{"compound": "CrTiC", "space_group": "P6̄2m", "method": "PBEsol", "lattice constant a [Å]": 5.839, "lattice constant c [Å]": 3.005}
{"compound": "NbPtS4", "space_group": "P-3m1", "system": "Cl substituting for S (next to 3 Nb), 1 in 16", "method": "r²SCAN+D3(BJ)", "lattice constant a [Å]": 3.488, "lattice constant c [Å]": 11.07, "mean distance from the doped site to its 3 nearest neighbours [Å]": 2.681, "change in volume per atom [%]": 0.747}
{"compound": "Al₄GaP₄As", "space_group": "I4̄", "system": "P-site Te, 1 out of 16", "method": "r2SCAN", "lattice constant a [Å]": 8.755, "lattice constant c [Å]": 5.545, "mean distance from the doped site to its 4 nearest neighbours [Å]": 2.671, "change in volume per atom [%]": 1.492}
{"compound": "Y₄SiPTe₂", "space_group": "P2/m", "system": "Si-site As, 1 out of 4", "method": "r2SCAN", "lattice constant a [Å]": 7.232, "lattice constant b [Å]": 4.176, "lattice constant c [Å]": 7.464, "mean distance from the doped site to its 6 nearest neighbours [Å]": 2.883, "change in volume per atom [%]": -0.258}
{"compound": "Zn₂CdMgO₄", "space_group": "P2/m", "method": "r2SCAN", "lattice constant a [Å]": 5.354, "lattice constant b [Å]": 3.090, "lattice constant c [Å]": 5.398}
{"compound": "PdPt₂Fe₃", "space_group": "P4/mmm", "method": "PBEsol", "lattice constant a [Å]": 2.684, "lattice constant c [Å]": 11.12, "density [g/cm³]": 13.77, "mean distance to the nearest neighbour [Å]": 2.651, "shortest distance between two atoms [Å]": 2.649}
{"compound": "La₄GeAs₂", "space_group": "I4̄2d", "system": "Ge-site Si, 1 out of 4", "method": "r2SCAN", "lattice constant a [Å]": 9.281, "lattice constant c [Å]": 9.271, "mean distance from the doped site to its 8 nearest neighbours [Å]": 3.199, "change in volume per atom [%]": -0.111}
{"compound": "Sc₂BaSe₄O₁₂", "space_group": "P1̄", "system": "Se-site Fe (site 2 of 2), 1 out of 8", "method": "HSE06", "lattice constant a [Å]": 5.314, "lattice constant b [Å]": 7.019, "lattice constant c [Å]": 8.162, "mean distance from the doped site to its 3 nearest neighbours [Å]": 1.725, "change in volume per atom [%]": -1.164}
{"compound": "NbTaCr₂C₄", "space_group": "R3̄m", "system": "Nb-site Zr, 1 out of 4", "method": "PBEsol", "lattice constant a [Å]": 3.080, "lattice constant c [Å]": 28.71, "mean distance from the doped site to its 6 nearest neighbours [Å]": 2.248, "change in volume per atom [%]": 0.870}
{"compound": "Ba₂CN₂Br₂", "space_group": "C2/m", "method": "r2SCAN", "lattice constant a [Å]": 10.37, "lattice constant b [Å]": 4.684, "lattice constant c [Å]": 7.781}
{"compound": "CoLaGe₂", "space_group": "Cmcm", "method": "r2SCAN", "lattice constant a [Å]": 4.322, "lattice constant b [Å]": 16.77, "lattice constant c [Å]": 4.238, "density [g/cm³]": 7.418, "mean distance to the nearest neighbour [Å]": 2.543, "shortest distance between two atoms [Å]": 2.301}
{"compound": "Bi₂OS₂", "space_group": "P4/nmm", "lab value": "a = 3.961, c = 13.802 Å (tetragonal layered, CeOBiS2 type, 300 K, synchrotron powder XRD)", "method": "r²SCAN+D3(BJ)", "lattice constant a [Å]": 3.947, "lattice constant c [Å]": 13.90, "density [g/cm³]": 7.636, "mean distance to the nearest neighbour [Å]": 2.499, "mean distance from Bi to its 4 nearest neighbours [Å]": 2.538}
{"compound": "NiZr₂Ge₂", "space_group": "C2/m", "system": "Ni-site Pd, 1 out of 6", "method": "r2SCAN", "lattice constant a [Å]": 9.956, "lattice constant b [Å]": 3.975, "lattice constant c [Å]": 9.716, "mean distance from the doped site to its 4 nearest neighbours [Å]": 2.478, "change in volume per atom [%]": 1.198}
{"compound": "GaIn₂Sc₅N₈", "space_group": "Cm", "system": "N-site C (site 7 of 8), 1 out of 32", "method": "r2SCAN", "lattice constant a [Å]": 20.69, "lattice constant b [Å]": 3.214, "lattice constant c [Å]": 5.552, "mean distance from the doped site to its 6 nearest neighbours [Å]": 2.243, "change in volume per atom [%]": 0.325}
{"compound": "Ag₂CO₃", "space_group": "P2₁/m", "system": "Ag-site Fe, 1 out of 12", "method": "PBEsol", "lattice constant a [Å]": 3.149, "lattice constant b [Å]": 9.608, "lattice constant c [Å]": 4.888, "mean distance from the doped site to its 3 nearest neighbours [Å]": 2.024, "change in volume per atom [%]": -0.849}
{"compound": "TlSe-type GaInTe₂", "space_group": "I4/mcm", "system": "In-site Rh, 1 out of 8", "method": "r2SCAN", "lattice constant a [Å]": 8.397, "lattice constant c [Å]": 6.782, "change in volume per atom [%]": -3.465}